compound	space group	method	result	experiment
palladium cobalt oxide delafossite	-	B3LYP	V/N 10.6 Å³ per atom	-
CaZn2N2	P-3m1, trigonal	optB88-vdW	cell parameter a 3.459 Å; c-axis lattice parameter 6.012 Å	a = 3.464, c = 6.01 Å (powder X-ray diffraction)